PBEsol on r²SCAN geometries run on Mo3Si (Pm-3n) finished: formation energy from the elements = -0.4 eV per atom; vs expt.: formation enthalpy = -116.4 kJ/mol (298 K, Knudsen effusion)